Relaxed structures from a DFT study of interstitial Mn in PbZrO3 (Pbam)

They can include metastable forms and reference structures, such as a clean host or a free molecule. Learned potentials proposed many of the starting structures, and made any amorphous part.

A periodic cell (MnO48Pb16Zr16, charge -4, atomic moments summing to 2.6 μB), relaxed in r2SCAN with forces of up to 0.34 eV/Å left:
81
Lattice="-5.9157 0 8.2202 5.9157 0 8.2202 0 11.8259 0" pbc="T T T"
O 0.111 2.906 1.77
O -0.226 9.094 1.996
Zr 1.439 4.441 2.053
Zr -1.445 7.372 2.112
O 0.148 6.042 2.166
O 0.011 0.085 2.437
Pb 1.862 7.521 3.897
O 1.384 10.081 4.024
Pb -1.107 10.232 3.993
Pb 1.322 1.327 4.096
O -1.435 1.934 4.095
O 1.661 4.117 4.104
Pb -1.766 4.529 4.235
O -1.551 7.669 4.173
O 0.022 0.058 5.766
O 2.94 0.061 5.841
O -3.161 0.248 5.801
O -2.922 5.876 5.757
O 3.057 5.832 5.93
Zr -1.533 1.442 6.101
Zr 4.369 1.458 6.113
Zr 1.412 4.426 6.119
Zr 1.534 10.346 6.137
O -0.01 5.888 6.168
O 2.882 8.796 6.201
O -0.038 8.989 6.235
Zr -4.388 10.415 6.243
O -2.771 3.139 6.348
O -3.259 8.613 6.284
O 0.128 2.854 6.38
Zr -1.405 7.435 6.414
O 3.075 3.032 6.452
O 4.662 1.208 8.206
O -1.313 1.29 8.208
Pb -4.836 1.565 8.205
Pb 1.142 1.612 8.217
Pb -1.69 4.286 8.213
Pb 4.093 4.273 8.208
O 1.662 4.528 8.205
O -4.241 4.734 8.207
O -2.167 6.667 8.204
Pb 1.688 7.118 8.245
Pb -4.449 7.238 8.21
O 4.576 7.457 8.205
Mn 0.071 9.165 8.205
Pb 4.493 10.026 8.207
Pb -2.051 10.453 8.197
O 1.525 10.632 8.205
O -5.134 10.696 8.206
O 3.052 3.006 9.94
O 0.114 2.874 10.028
Zr -1.405 7.438 9.993
O -2.78 3.128 10.076
O -3.277 8.597 10.129
O 0.03 5.921 10.226
O 2.849 8.755 10.197
O -0.048 9.002 10.18
Zr -4.387 10.406 10.168
Zr -1.532 1.438 10.314
Zr 4.37 1.459 10.307
Zr 1.421 4.423 10.303
Zr 1.533 10.353 10.275
O 3.084 5.802 10.501
O 2.979 0.022 10.566
O 0.045 0.073 10.614
O -3.142 0.224 10.604
O -2.907 5.867 10.65
Pb -1.785 4.51 12.192
O -1.548 7.677 12.238
Pb 1.304 1.341 12.334
O -1.417 1.93 12.319
O 1.657 4.107 12.312
O 1.383 10.084 12.384
Pb -1.109 10.197 12.423
Pb 1.858 7.53 12.517
O 0 0.079 13.981
O 0.134 6.029 14.243
Zr -1.446 7.368 14.31
Zr 1.442 4.443 14.36
O -0.211 9.088 14.408
O 0.127 2.895 14.639

A periodic cell (MnO48Pb16Zr16, charge -4, atomic moments summing to 3 μB), relaxed in r2SCAN with forces of up to 0.14 eV/Å left:
81
Lattice="-5.9157 0 8.2202 5.9157 0 8.2202 0 11.8259 0" pbc="T T T"
O -0.156 9 1.912
O 0.02 2.973 2.004
Zr 1.436 4.52 2.094
O 0.033 6.025 2.134
Zr -1.44 7.42 2.134
O 0.03 0.018 2.446
Pb 1.742 7.581 3.866
Pb -1.76 4.198 4.068
O -1.719 7.689 4.134
O 1.434 10.011 4.103
Pb -1.205 10.378 4.098
Pb 1.165 1.584 4.185
O -1.211 1.84 4.189
O 1.367 4.288 4.173
O -2.587 11.549 5.62
O 0.143 0.088 5.8
O -3.006 6.007 5.903
O 3.081 11.733 5.929
O 2.989 2.956 6.033
O -2.751 3.219 5.953
Zr 1.555 10.417 6.125
Zr 4.414 1.484 6.194
Zr 1.367 4.487 6.179
O 3.002 5.834 6.25
O -0.006 5.968 6.187
Zr -1.44 7.362 6.211
Zr -4.286 10.573 6.184
Zr -1.568 1.425 6.264
O -3.231 8.738 6.28
O -0.198 9.049 6.305
O 2.793 8.764 6.42
O 0.074 2.85 6.521
O -0.859 0.79 8.237
Pb -3.763 1.224 8.225
O 4.389 1.319 8.236
Pb 1.303 1.649 8.23
Mn -5.764 2.888 8.243
Pb -1.828 3.997 8.228
O 1.742 4.334 8.238
O -4.237 4.576 8.235
Pb 3.991 4.848 8.243
O 4.261 7.297 8.235
O -1.758 7.421 8.237
Pb -4.246 7.715 8.246
Pb 1.745 7.673 8.243
Pb 4.766 10.122 8.243
O -4.647 10.221 8.237
Pb -1.141 10.21 8.238
O 1.271 10.47 8.236
O 0.088 2.831 9.97
O 2.815 8.785 10.038
Zr -1.574 1.428 10.205
O 2.981 5.855 10.219
O -3.214 8.752 10.198
O -0.172 9.022 10.156
Zr 4.407 1.48 10.278
Zr 1.365 4.484 10.294
O -0.03 5.941 10.293
Zr -1.44 7.36 10.265
Zr -4.285 10.576 10.29
O 3.008 2.979 10.433
Zr 1.551 10.411 10.354
O -2.759 3.211 10.531
O 3.052 11.759 10.547
O -3.017 6.01 10.564
O 0.115 0.064 10.682
O -2.621 11.587 10.893
Pb 1.158 1.575 12.261
O -1.201 1.846 12.286
O 1.379 4.288 12.302
O -1.723 7.677 12.341
Pb -1.759 4.198 12.403
O 1.446 10.009 12.374
Pb -1.216 10.396 12.392
Pb 1.732 7.57 12.625
O 0.037 0.025 14.008
O 0.06 6.049 14.329
Zr -1.44 7.419 14.343
Zr 1.439 4.518 14.377
O 0.004 2.995 14.479
O -0.173 9.016 14.556

A periodic cell (MnO96Pb32Zr32, charge -4, atomic moments summing to 3 μB), relaxed in r2SCAN:
161
Lattice="0 11.8259 -8.2202 0 -11.8259 -8.2202 -11.8314 0 -8.2202" pbc="T T T"
O -8.809 -0.101 -22.381
O -11.783 0.027 -22.258
O -10.383 -1.896 -20.561
Pb -10.696 1.44 -20.556
O -10.277 4.1 -20.532
O -11.775 -0.003 -18.94
O -5.876 0.069 -18.827
O -8.877 -0.016 -18.585
Zr -10.473 -7.368 -18.526
Zr -10.306 -1.479 -18.533
Zr -7.467 1.455 -18.499
Zr -10.445 4.429 -18.472
O -11.695 -8.98 -18.211
O -9.092 -3.133 -18.244
O -6.1 -2.836 -18.233
O -11.7 2.791 -18.19
O -5.804 2.882 -18.171
O -8.742 3.064 -18.205
Pb -10.641 -10.252 -16.44
Pb -7.865 -7.192 -16.434
O -10.153 -7.119 -16.44
O -7.727 -4.762 -16.44
Pb -10.155 -4.293 -16.438
Pb -7.13 -1.506 -16.439
O -10.61 -1.292 -16.44
O -4.752 -1.137 -16.44
O -7.105 1.112 -16.44
O -1.198 1.145 -16.44
Pb -10.541 1.444 -16.441
Pb -4.751 1.568 -16.44
Pb -7.694 4.339 -16.443
O -10.103 4.799 -16.44
O -7.657 7.216 -16.439
Pb -10.158 7.463 -16.439
O -11.692 -8.982 -14.668
O -3.139 -3.041 -14.665
O -11.699 2.79 -14.69
O -5.798 2.876 -14.704
O -8.739 3.066 -14.674
O -9.088 -3.131 -14.637
O -6.097 -2.839 -14.649
O -2.809 3.08 -14.596
O -9.138 8.669 -14.584
O -8.763 -8.762 -14.525
Zr -7.465 -10.346 -14.409
Zr -10.474 -7.367 -14.352
Zr -4.49 -7.338 -14.354
Zr -7.36 -4.422 -14.372
Zr -4.408 -1.436 -14.364
Zr -7.468 1.455 -14.382
Zr -1.551 1.472 -14.391
Zr -10.445 4.429 -14.407
Zr -4.528 4.489 -14.395
Zr -7.381 7.361 -14.377
O -6.214 9.066 -14.435
Zr -10.305 10.37 -14.383
O -5.968 -5.915 -14.256
Zr -10.307 -1.479 -14.347
O -8.88 -0.014 -14.295
O -5.944 5.948 -14.269
O -2.911 -0.036 -14.216
O -8.86 -5.988 -14.122
O -5.881 0.064 -14.052
O -8.904 5.887 -14.06
O -3.004 5.948 -14.074
O -3.045 -5.838 -13.993
O -11.777 -0.004 -13.94
Pb -7.088 10.335 -12.478
Pb -4.79 -10.263 -12.354
Pb -1.78 -7.468 -12.389
Pb -7.74 -7.426 -12.426
Pb -1.266 -1.465 -12.355
O -7.271 1.844 -12.372
O -1.247 1.85 -12.356
O -4.448 4.148 -12.381
Pb -10.072 7.439 -12.403
Pb -4.139 7.448 -12.408
O -7.27 -9.98 -12.288
O -4.456 -7.678 -12.279
O -7.641 -4.125 -12.347
O -1.691 -4.075 -12.338
O -10.382 -1.898 -12.319
O -4.589 -1.816 -12.335
Pb -10.697 1.441 -12.325
Pb -4.793 1.563 -12.311
O -10.278 4.099 -12.347
Pb -1.784 4.353 -12.273
O -7.641 7.704 -12.312
O -4.589 10.01 -12.323
Pb -10.073 -4.381 -12.249
Pb -4.141 -4.379 -12.246
Pb -7.091 -1.487 -12.18
Pb -7.742 4.4 -12.233
O -2.692 -0.235 -10.949
O -5.913 0.015 -10.69
O -3.044 5.987 -10.666
O -8.899 -5.943 -10.596
O -3.002 -5.881 -10.588
O -11.78 0.028 -10.622
O -8.806 -0.105 -10.499
O -2.713 3.213 -10.476
O -8.862 5.84 -10.544
O -0.037 5.89 -10.466
O -5.94 -5.874 -10.39
O -0.018 -5.872 -10.381
O -5.967 5.912 -10.406
Zr -1.551 -10.353 -10.268
Zr -4.528 -7.338 -10.264
Zr -7.381 -4.465 -10.281
Zr -1.467 -4.446 -10.291
Zr -10.306 -1.454 -10.276
Zr -4.315 -1.301 -10.268
Zr -1.566 1.404 -10.252
Zr -7.465 1.481 -10.25
Zr -4.49 4.487 -10.305
Zr -1.463 7.34 -10.264
Zr -7.36 7.403 -10.287
Zr -4.407 10.391 -10.294
O -6.217 -2.758 -10.222
O -5.837 2.889 -10.198
O -2.816 -8.751 -10.062
O -9.143 -3.161 -10.08
O -3.205 -3.071 -10.107
O -0.212 -2.81 -10.102
O -8.765 3.063 -10.135
O -3.143 8.782 -9.997
O -0.169 8.941 -9.98
Pb -1.819 -7.401 -8.218
O -4.15 -7.086 -8.219
O -1.787 -4.659 -8.22
Pb -4.219 -4.164 -8.218
O -4.804 -1.654 -8.219
Pb -7.125 -1.63 -8.219
Pb -1.196 -1.596 -8.22
O -10.596 -1.165 -8.22
O -0.889 0.776 -8.22
Pb -3.697 1.116 -8.219
O -7.361 1.16 -8.219
Mn -5.764 2.684 -8.221
Pb -1.822 3.959 -8.22
O -4.197 4.651 -8.22
O -1.789 7.133 -8.22
Pb -4.16 7.497 -8.219
Pb -1.236 10.202 -8.218
O -0.166 8.939 -6.46
O -3.201 -3.066 -6.334
O -0.21 -2.812 -6.342
Zr -4.314 -1.301 -6.171
Zr -1.567 1.405 -6.188
O -5.836 2.888 -6.244
Zr -1.463 7.34 -6.174
O -0.019 -5.874 -6.061
Zr -1.468 -4.445 -6.148
O -2.713 3.214 -5.96
O -0.042 5.884 -5.971
O -5.913 0.015 -5.749
O -2.695 -0.231 -5.485
O -1.691 -4.075 -4.102
Pb -1.268 -1.462 -4.08
O -1.246 1.85 -4.083
O -2.906 -0.04 -2.225

A periodic cell (MnO48Pb16Zr16, charge -3), relaxed in r2SCAN with forces of up to 0.11 eV/Å left:
81
Lattice="-5.9157 0 8.2202 5.9157 0 8.2202 0 11.8259 0" pbc="T T T"
O -0.205 9.065 1.865
O -0.11 3.086 2.03
Zr -1.492 1.482 2.079
Zr 1.396 4.484 2.072
O 0.139 6.135 2.138
Zr -1.433 7.427 2.137
O 0.118 0.097 2.368
Pb 1.759 7.439 3.925
Pb -1.837 4.135 4.105
O -1.669 7.713 4.138
O 1.385 9.979 4.129
Pb 1.175 1.552 4.168
O -1.225 1.762 4.209
O 1.418 4.318 4.165
Pb -1.209 10.395 4.306
O 0.139 0.072 5.79
O -2.928 5.919 5.913
O 2.925 2.903 6.032
O -2.88 3.047 5.983
O -2.722 11.609 5.95
O 0.127 6.082 6.145
Zr -4.381 10.418 6.144
O 3.062 11.742 6.07
Zr 4.424 1.482 6.173
Zr 1.403 4.51 6.172
O 3.094 5.785 6.165
Zr -1.428 7.334 6.201
O -0.294 9.121 6.246
Zr 1.567 10.388 6.164
O -3.263 8.657 6.263
Zr -1.495 1.447 6.352
O 2.755 8.71 6.389
O 0.055 2.917 6.528
O -0.747 0.763 8.235
O 4.542 1.501 8.235
Pb 1.42 1.744 8.236
Mn -5.801 3.031 8.226
Pb -1.687 4.045 8.22
O 1.773 4.379 8.237
O -4.253 4.504 8.237
Pb 4.071 4.83 8.237
O 4.23 7.265 8.235
O -1.726 7.469 8.239
Pb -4.207 7.583 8.245
Pb 1.754 7.633 8.242
Pb -1.229 10.207 8.242
Pb 4.77 10.238 8.246
O -4.592 10.41 8.238
O 1.245 10.35 8.236
Pb -3.929 1.49 8.253
O 0.056 2.909 9.958
Zr -1.504 1.449 10.112
O 2.772 8.725 10.072
O -3.261 8.658 10.214
O -0.281 9.11 10.23
Zr 1.402 4.508 10.302
O 3.082 5.799 10.307
O 0.113 6.067 10.326
Zr -1.429 7.334 10.278
Zr -4.377 10.421 10.33
Zr 1.567 10.386 10.314
O 2.935 2.913 10.438
O 3.054 11.753 10.395
O -2.903 3.025 10.505
O -2.927 5.91 10.556
O -2.718 11.6 10.554
O 0.131 0.066 10.685
Pb -1.21 10.408 12.175
Pb 1.158 1.549 12.292
O -1.23 1.758 12.261
O 1.427 4.325 12.31
O -1.677 7.706 12.34
O 1.401 9.986 12.346
Pb -1.84 4.133 12.362
Pb 1.751 7.424 12.571
O 0.12 0.1 14.095
O 0.149 6.143 14.331
Zr -1.431 7.429 14.342
O -0.115 3.09 14.429
Zr 1.397 4.479 14.402
O -0.213 9.072 14.605

A periodic cell (MnO48Pb16Zr16, charge -2, atomic moments summing to 1.4 μB), relaxed in r2SCAN:
81
Lattice="-5.9157 0 8.2202 5.9157 0 8.2202 0 11.8259 0" pbc="T T T"
O -0.191 9.047 1.916
O 0.005 3.006 1.97
Zr 1.43 4.523 2.126
O 0.077 6.071 2.119
Zr -1.436 7.425 2.138
O 0.084 0.075 2.405
Pb 1.768 7.527 3.942
Pb 1.189 1.526 4.126
Pb -1.788 4.185 4.084
O -1.699 7.692 4.137
O 1.421 9.997 4.128
O -1.199 1.819 4.176
O 1.368 4.299 4.173
Pb -1.214 10.346 4.267
O 0.138 0.087 5.771
O -2.679 11.584 5.846
O -2.967 5.952 5.922
O 2.988 2.966 6.035
O -2.802 3.139 5.954
O 3.051 11.768 6.097
Zr 4.401 1.475 6.163
Zr 1.384 4.498 6.182
O 3.026 5.84 6.208
O 0.053 6.015 6.198
Zr -1.438 7.343 6.208
O -3.257 8.675 6.242
O -0.272 9.103 6.236
Zr 1.553 10.398 6.163
Zr -4.37 10.45 6.156
Zr -1.495 1.446 6.281
O 2.761 8.742 6.396
O 0.062 2.892 6.56
O -0.812 0.767 8.238
Pb -3.817 1.314 8.232
O 4.629 1.573 8.234
Pb 1.344 1.687 8.234
Mn -5.753 2.968 8.232
Pb -1.793 4.003 8.225
O -4.352 4.398 8.237
O 1.756 4.359 8.238
Pb 4.006 4.858 8.245
O 4.255 7.359 8.237
O -1.739 7.476 8.239
Pb 1.753 7.635 8.241
Pb -4.214 7.662 8.244
Pb 4.74 10.127 8.242
O -4.579 10.24 8.238
Pb -1.212 10.211 8.241
O 1.218 10.378 8.237
O 0.071 2.882 9.926
O 2.779 8.758 10.068
Zr -1.499 1.451 10.188
O -3.25 8.678 10.236
O -0.262 9.092 10.239
Zr 4.402 1.475 10.307
Zr 1.382 4.497 10.292
O 3.013 5.855 10.263
O 0.039 5.999 10.285
Zr -1.439 7.342 10.271
Zr -4.37 10.45 10.32
Zr 1.553 10.394 10.314
O 3.005 2.981 10.429
O 3.037 11.784 10.376
O -2.81 3.13 10.535
O -2.971 5.949 10.549
O -2.69 11.596 10.634
O 0.128 0.079 10.706
Pb -1.214 10.354 12.211
Pb 1.182 1.518 12.332
O -1.196 1.819 12.297
O 1.384 4.302 12.302
O -1.704 7.689 12.342
O 1.424 10 12.348
Pb -1.785 4.184 12.386
Pb 1.76 7.515 12.554
O 0.09 0.081 14.06
Zr 1.432 4.52 14.349
O 0.096 6.089 14.344
Zr -1.436 7.425 14.343
O -0.01 3.022 14.497
O -0.203 9.059 14.554

A periodic cell (MnO96Pb32Zr32, charge -2, atomic moments summing to 1.4 μB), relaxed in r2SCAN:
161
Lattice="0 11.8259 -8.2202 0 -11.8259 -8.2202 -11.8314 0 -8.2202" pbc="T T T"
O -8.799 -0.078 -22.486
O -11.773 0.023 -22.267
O -10.399 -1.864 -20.567
Pb -10.663 1.428 -20.619
O -10.282 4.061 -20.523
O -11.731 0.029 -18.928
O -5.878 0.04 -18.879
O -11.825 5.916 -18.684
O -8.824 -0.059 -18.578
Zr -10.475 -7.379 -18.534
Zr -10.291 -1.477 -18.528
Zr -7.449 1.457 -18.499
Zr -10.418 4.445 -18.479
O -9.111 -3.162 -18.29
O -11.693 -9 -18.236
O -6.117 -2.818 -18.244
O -5.784 2.848 -18.177
O -8.749 3.031 -18.186
O -11.719 2.842 -18.097
Pb -10.667 -10.27 -16.44
Pb -7.889 -7.214 -16.434
O -10.2 -7.114 -16.441
O -7.739 -4.728 -16.441
Pb -10.143 -4.292 -16.439
Pb -7.16 -1.498 -16.44
O -10.605 -1.363 -16.441
O -4.75 -1.144 -16.441
O -7.081 1.074 -16.441
O -1.219 1.152 -16.44
Pb -10.5 1.449 -16.44
Pb -4.723 1.556 -16.441
Pb -7.674 4.357 -16.442
O -10.053 4.841 -16.441
O -7.702 7.146 -16.441
Pb -10.149 7.447 -16.439
O -11.717 2.841 -14.784
O -3.165 -3.066 -14.656
O -5.781 2.846 -14.702
O -8.749 3.032 -14.696
O -11.69 -9.001 -14.645
O -9.108 -3.16 -14.592
O -6.113 -2.821 -14.64
O -2.802 3.057 -14.587
O -9.122 8.668 -14.594
O -8.765 -8.77 -14.544
Zr -7.463 -10.346 -14.388
Zr -7.348 -4.424 -14.376
Zr -10.291 -1.477 -14.354
Zr -4.408 -1.451 -14.373
Zr -1.549 1.44 -14.375
Zr -7.449 1.457 -14.383
Zr -10.417 4.445 -14.402
Zr -4.519 4.471 -14.399
Zr -7.376 7.356 -14.384
Zr -10.307 10.347 -14.396
Zr -10.475 -7.377 -14.345
Zr -4.495 -7.354 -14.326
O -8.826 -0.057 -14.304
O -5.924 5.945 -14.297
O -5.954 -5.908 -14.245
O -2.928 -0.045 -14.177
O -11.829 5.912 -14.197
O -8.856 -5.994 -14.088
O -3.019 -5.868 -14.043
O -11.731 0.029 -13.952
O -5.88 0.038 -14.003
O -8.872 5.864 -14.018
O -2.977 5.907 -14.05
Pb -4.769 -10.313 -12.356
Pb -1.786 -7.499 -12.384
Pb -7.723 -7.389 -12.429
O -10.283 4.061 -12.357
O -4.452 4.148 -12.387
Pb -10.062 7.447 -12.358
Pb -4.135 7.394 -12.371
Pb -7.087 10.34 -12.428
O -7.256 -10.005 -12.313
O -4.459 -7.679 -12.273
Pb -10.062 -4.375 -12.296
Pb -4.135 -4.432 -12.286
O -7.597 -4.113 -12.34
O -1.697 -4.067 -12.349
O -10.4 -1.864 -12.314
O -4.606 -1.867 -12.331
Pb -1.238 -1.483 -12.284
Pb -10.663 1.428 -12.263
Pb -4.77 1.513 -12.308
O -7.258 1.82 -12.349
O -1.225 1.818 -12.327
Pb -1.791 4.324 -12.279
O -7.597 7.715 -12.321
O -4.606 9.959 -12.329
Pb -7.088 -1.484 -12.229
Pb -7.724 4.436 -12.23
O -2.727 -0.237 -10.682
O -5.882 0.008 -10.658
O -8.869 -5.965 -10.641
O -2.976 -5.921 -10.613
O -11.772 0.023 -10.615
O -8.859 5.835 -10.579
O -3.018 5.957 -10.618
O -2.758 3.143 -10.476
O -5.924 -5.881 -10.363
O 0 -5.871 -10.425
O -8.797 -0.08 -10.398
O -5.954 5.918 -10.418
Zr -1.549 -10.385 -10.286
Zr -4.519 -7.356 -10.261
Zr -7.376 -4.47 -10.276
Zr -1.462 -4.467 -10.303
Zr -10.308 -1.478 -10.264
Zr -4.347 -1.433 -10.301
Zr -7.464 1.48 -10.272
Zr -4.495 4.472 -10.334
Zr -1.438 7.337 -10.27
Zr -7.348 7.401 -10.284
Zr -4.408 10.375 -10.286
O -0.238 -2.79 -10.157
Zr -1.483 1.427 -10.225
O -5.841 2.892 -10.186
O -2.806 -8.772 -10.072
O -9.127 -3.163 -10.072
O -3.225 -3.155 -10.128
O -6.199 -2.774 -10.146
O -8.765 3.056 -10.119
O -3.168 8.757 -10.007
O -0.193 8.981 -10.04
Pb -1.793 -7.46 -8.22
O -4.121 -7.074 -8.22
O -1.773 -4.681 -8.221
Pb -4.192 -4.294 -8.219
Pb -7.061 -1.59 -8.218
Pb -1.205 -1.621 -8.22
O -4.697 -1.543 -8.22
O -10.633 -1.195 -8.221
O -0.865 0.714 -8.22
Pb -3.743 1.258 -8.221
O -7.094 1.429 -8.22
Mn -5.689 2.879 -8.222
Pb -1.751 3.949 -8.22
O -4.363 4.401 -8.22
O -1.753 7.219 -8.22
Pb -4.129 7.513 -8.219
Pb -1.235 10.178 -8.22
O -0.189 8.979 -6.403
O -3.224 -3.153 -6.313
O -6.196 -2.776 -6.293
O -0.238 -2.79 -6.286
O -5.84 2.892 -6.258
Zr -1.483 1.428 -6.215
Zr -1.438 7.338 -6.17
Zr -1.462 -4.467 -6.137
Zr -4.347 -1.433 -6.139
O -0.001 -5.872 -6.017
O -2.757 3.145 -5.962
O -2.728 -0.235 -5.76
O -5.882 0.007 -5.784
Pb -1.238 -1.482 -4.155
O -1.697 -4.066 -4.092
O -1.225 1.818 -4.114
O -2.926 -0.047 -2.263

A periodic cell (MnO48Pb16Zr16, charge -5, atomic moments summing to 2.1 μB), relaxed in r2SCAN with forces of up to 0.16 eV/Å left:
81
Lattice="-5.9157 0 8.2202 5.9157 0 8.2202 0 11.8259 0" pbc="T T T"
O -0.178 9.031 1.825
O -0.089 3.018 1.957
O 0.137 6.091 2.051
Zr -1.414 7.442 2.121
O 0 11.821 2.414
Pb 1.735 7.408 3.871
O 1.254 4.246 4.1
O -1.624 7.697 4.111
O 1.393 9.976 4.105
O -1.286 1.784 4.213
Pb -1.682 4.313 4.175
Pb -1.219 10.445 4.157
Pb 1.149 1.64 4.277
O 0.099 0.026 5.804
O -2.97 5.971 5.751
O -2.612 11.503 5.812
O 3.034 11.727 5.906
O 2.89 2.894 6.019
O -2.661 3.323 6.014
Zr 1.425 4.478 6.118
O 3.037 5.805 6.107
O -0.059 5.898 6.14
Zr 1.551 10.388 6.119
Zr 4.39 1.491 6.159
Zr -1.45 7.367 6.198
Zr -4.337 10.497 6.169
Zr -1.595 1.455 6.296
O -3.248 8.67 6.251
O -0.191 9.01 6.338
O 0.107 2.807 6.44
Zr -4.48 4.439 6.358
O 2.803 8.738 6.456
O -0.858 0.841 8.237
O 4.355 1.273 8.235
Pb -3.819 1.553 8.222
Pb 1.352 1.74 8.241
Mn 5.812 2.774 8.233
Pb -1.567 4.207 8.205
O 1.638 4.369 8.239
Pb 4.094 4.83 8.231
O -3.754 5.117 8.239
O 4.196 7.16 8.234
O -1.762 7.34 8.24
Pb -4.254 7.528 8.239
Pb 1.74 7.652 8.241
Pb -1.135 10.265 8.242
Pb 4.808 10.3 8.238
O -4.585 10.431 8.238
O 1.268 10.455 8.236
O 2.811 8.743 10.014
O 0.1 2.806 10.051
Zr -4.48 4.433 10.117
O -0.181 8.996 10.134
Zr -1.599 1.463 10.172
O -3.249 8.663 10.224
Zr 4.39 1.489 10.311
O -0.063 5.886 10.348
Zr -1.448 7.36 10.281
Zr -4.34 10.491 10.309
O 2.891 2.891 10.436
Zr 1.429 4.476 10.356
O 3.028 5.815 10.355
Zr 1.553 10.385 10.355
O -2.721 3.272 10.522
O 3.031 11.729 10.564
O 0.093 0.019 10.665
O -2.964 5.952 10.733
O -2.631 11.52 10.663
Pb 1.147 1.631 12.189
O -1.27 1.765 12.264
Pb -1.679 4.306 12.293
Pb -1.218 10.46 12.318
O 1.303 4.239 12.384
O -1.629 7.699 12.363
O 1.397 9.986 12.37
Pb 1.731 7.417 12.613
O 0 11.822 14.065
O 0.136 6.09 14.422
Zr -1.416 7.447 14.352
O -0.092 3.023 14.511
O -0.18 9.036 14.64

A periodic cell (MnO96Pb32Zr32, charge -5, atomic moments summing to 2.1 μB), relaxed in r2SCAN:
161
Lattice="0 11.8259 -8.2202 0 -11.8259 -8.2202 -11.8314 0 -8.2202" pbc="T T T"
O -8.809 -0.113 -22.357
O -11.765 0.033 -22.258
O -10.399 -1.909 -20.552
Pb -10.7 1.463 -20.557
O -10.269 4.126 -20.533
O -11.745 0.002 -18.92
O -5.882 0.045 -18.846
O -8.845 -0.033 -18.59
Zr -10.47 -7.358 -18.508
Zr -10.293 -1.476 -18.526
Zr -7.444 1.457 -18.494
Zr -10.419 4.437 -18.482
O -9.08 -3.145 -18.254
O -6.107 -2.809 -18.271
O -11.705 -8.977 -18.234
O -11.67 2.788 -18.188
O -5.781 2.858 -18.179
O -8.717 3.069 -18.23
Pb -10.66 -10.2 -16.441
O -10.185 -7.177 -16.439
Pb -7.763 -7.158 -16.443
O -7.696 -4.739 -16.44
Pb -10.138 -4.306 -16.438
Pb -7.107 -1.49 -16.44
O -10.582 -1.27 -16.441
O -4.72 -1.164 -16.439
O -7.083 1.097 -16.439
O -1.209 1.169 -16.439
Pb -10.521 1.426 -16.441
Pb -4.715 1.619 -16.439
Pb -7.662 4.388 -16.442
O -10.073 4.793 -16.439
O -7.696 7.159 -16.438
Pb -10.14 7.452 -16.441
O -11.672 2.789 -14.685
O -5.777 2.856 -14.693
O -11.7 -8.982 -14.642
O -9.078 -3.143 -14.628
O -3.158 -3.071 -14.558
O -6.107 -2.809 -14.61
O -8.717 3.069 -14.648
O -2.835 3.06 -14.567
O -9.135 8.657 -14.568
O -8.806 -8.801 -14.47
Zr -7.486 -10.342 -14.405
Zr -10.467 -7.359 -14.369
O -5.888 -5.875 -14.351
Zr -7.334 -4.419 -14.373
Zr -10.293 -1.477 -14.354
Zr -4.396 -1.426 -14.35
Zr -7.447 1.457 -14.386
Zr -1.55 1.482 -14.375
Zr -10.421 4.437 -14.401
Zr -7.363 7.373 -14.38
Zr -10.296 10.372 -14.376
O -8.844 -0.035 -14.29
Zr -4.521 4.487 -14.342
O -5.966 5.918 -14.296
O -8.82 -6.007 -14.157
O -2.885 -0.054 -14.201
O -8.897 5.887 -14.062
O -3.005 5.94 -14.057
O -11.745 0 -13.959
O -5.881 0.046 -14.03
O -3.001 -5.85 -13.938
Pb -7.052 10.369 -12.451
Pb -4.789 -10.178 -12.4
Pb -7.731 -7.443 -12.422
Pb -1.789 -7.415 -12.43
Pb -4.133 -4.436 -12.361
Pb -1.256 -1.45 -12.352
O -7.244 1.842 -12.373
Pb -10.059 7.452 -12.402
O -7.242 -9.978 -12.285
O -4.54 -7.667 -12.343
Pb -10.056 -4.377 -12.258
O -7.612 -4.158 -12.346
O -1.656 -4.06 -12.322
O -10.395 -1.908 -12.327
O -4.582 -1.806 -12.313
Pb -10.7 1.462 -12.327
Pb -4.796 1.632 -12.268
O -1.256 1.818 -12.333
O -10.264 4.127 -12.345
O -4.507 4.158 -12.314
Pb -4.133 7.396 -12.299
O -7.614 7.667 -12.312
O -4.582 10.021 -12.345
Pb -7.06 -1.454 -12.204
Pb -7.746 4.385 -12.246
Pb -1.802 4.409 -12.231
O -2.648 -0.269 -10.848
O -5.918 0.006 -10.669
O -3.002 5.983 -10.719
O -8.897 -5.937 -10.594
O -3.001 -5.894 -10.613
O -11.76 0.037 -10.618
O -8.801 -0.119 -10.519
O -2.683 3.255 -10.457
O -8.816 5.814 -10.499
O -0.032 5.894 -10.452
O -5.966 -5.905 -10.356
O -0.004 -5.85 -10.371
Zr -1.549 -10.341 -10.283
Zr -4.522 -7.339 -10.316
Zr -7.364 -4.452 -10.277
Zr -1.471 -4.432 -10.288
Zr -10.295 -1.453 -10.283
Zr -4.306 -1.307 -10.276
Zr -7.486 1.487 -10.253
O -5.885 5.953 -10.307
Zr -7.335 7.407 -10.287
Zr -1.454 7.357 -10.272
Zr -4.394 10.403 -10.307
O -6.189 -2.771 -10.173
Zr -1.552 1.423 -10.229
O -5.872 2.88 -10.167
O -8.812 3.021 -10.185
O -2.84 -8.768 -10.097
O -9.136 -3.17 -10.088
O -3.175 -3.061 -10.057
O -0.191 -2.821 -10.055
Zr -4.486 4.44 -10.105
O -3.158 8.757 -10.101
O -0.174 8.973 -10.017
Pb -1.843 -7.374 -8.216
O -4.164 -7.13 -8.218
O -1.805 -4.729 -8.22
Pb -4.216 -4.167 -8.215
Pb -7.078 -1.562 -8.218
O -4.753 -1.558 -8.22
Pb -1.189 -1.583 -8.22
O -10.591 -1.195 -8.219
O -0.873 0.794 -8.219
O -7.375 1.132 -8.219
Pb -3.729 1.324 -8.22
Mn -5.922 2.633 -8.221
Pb -1.64 4.053 -8.227
O -3.774 5.091 -8.22
O -1.751 7.267 -8.22
Pb -4.172 7.496 -8.223
Pb -1.201 10.198 -8.22
O -3.17 -3.053 -6.383
O -0.187 -2.823 -6.388
O -0.172 8.97 -6.422
O -6.184 -2.775 -6.263
O -5.872 2.877 -6.275
Zr -4.487 4.437 -6.335
Zr -1.468 -4.432 -6.151
Zr -4.304 -1.302 -6.164
Zr -1.554 1.426 -6.21
Zr -1.454 7.357 -6.168
O -0.004 -5.852 -6.071
O -2.703 3.239 -5.956
O -0.033 5.892 -5.984
O -5.921 0.004 -5.772
O -2.65 -0.262 -5.584
O -1.655 -4.058 -4.119
Pb -1.257 -1.445 -4.085
O -1.248 1.816 -4.103
O -2.879 -0.056 -2.237
